DFT results

CsAsCl4 [P21] by r2SCAN meta-GGA -> magnetization M 0.00 μB/atom
Na2SnF6 [P42/mnm] by r2SCAN meta-GGA -> magnetization M 0.00 μB/atom
KCu2VS4 [Ama2] by r2SCAN meta-GGA -> magnetization M 0.00 μB/atom
Ca2Pt2Ge [C2/c] by r2SCAN meta-GGA -> magnetization M 0.00 μB/atom
LaGdO2 [R-3m] by r2SCAN meta-GGA -> magnetization M 0.00 μB/atom
scheelite-type SrWO4 by HSE06 hybrid DFT -> magnetization M 0.00 μB/atom
Ca2MnIr3 [R-3m] by r2SCAN meta-GGA -> magnetization M 0.00 μB/atom
kyawthuite (BiSbO4) by r2SCAN meta-GGA -> magnetization M 0.00 μB/atom
BiMg2O4 [Fd-3m] by r2SCAN meta-GGA -> magnetization M 0.00 μB/atom
Li2NiO2 [P-3m1] by r²SCAN+U -> magnetization M 0.00 μB/atom
MgZrO3 [R3c] by r2SCAN meta-GGA -> magnetization M 0.00 μB/atom
Mn3Fe2Ge3 [P63/mcm] by r2SCAN meta-GGA -> magnetization M 1.82 μB/atom
SrIn2O4 [Fd-3m] by r²SCAN+rVV10 -> magnetization M 0.00 μB/atom
Ba3Ti4O9 [C2] by r²SCAN+U -> magnetization M 0.00 μB/atom
Pb3TiO5 [Pmmn] by r²SCAN+rVV10 -> magnetization M 0.00 μB/atom
BaLa2H7 [I4/mmm] by r2SCAN meta-GGA -> magnetization M 0.00 μB/atom
MoRu [Cmmm] by r2SCAN meta-GGA -> magnetization M 0.00 μB/atom
SmBiS3 [Pnma] by r2SCAN meta-GGA (remark: 4f moments left out) -> magnetization M 0.00 μB/atom
CsCl-type CaPd [Pm-3m] by r2SCAN meta-GGA -> magnetization M 0.00 μB/atom
KLu3F10 [Fm-3m] by r²SCAN0 -> magnetization M 0.00 μB/atom
SrV2O5 [Pmmn] by r2SCAN meta-GGA -> magnetization M 0.00 μB/atom
YFe3Al9 [C2/m] by r2SCAN meta-GGA -> magnetization M 0.37 μB/atom
CoTeO4 [P21/c] by r2SCAN meta-GGA -> magnetization M 0.00 μB/atom
FeRh6B3 [Cm] by r2SCAN meta-GGA -> magnetization M 0.49 μB/atom [measured: FeRh6B3 (alloy, P63mc): saturation moment per atom = 0.36 μB (magnetisation measurement)]
CaAg2Ge2 [I4/mmm] by r2SCAN meta-GGA -> magnetization M 0.00 μB/atom
Tc3Co [P63/mmc] by GGA-PBEsol -> magnetization M 0.00 μB/atom
MnFeCo2 [P4/mmm] by r2SCAN meta-GGA -> magnetization M 2.27 μB/atom
La5Mo4O16 [P1] by r²SCAN+U -> magnetization M 0.12 μB/atom
CeMnNi4 [F-43m] by r2SCAN meta-GGA -> magnetization M 0.84 μB/atom [measured: net moment = 0.823 μB/atom (at 2 K, by magnetisation measurements)]
Hf2CuN [Cmcm] by r2SCAN meta-GGA -> magnetization M 0.00 μB/atom
Si3As4 [I-42m] by r2SCAN meta-GGA -> magnetization M 0.00 μB/atom
Sc3TiN4 [Cmmm] by r2SCAN meta-GGA -> magnetization M 0.00 μB/atom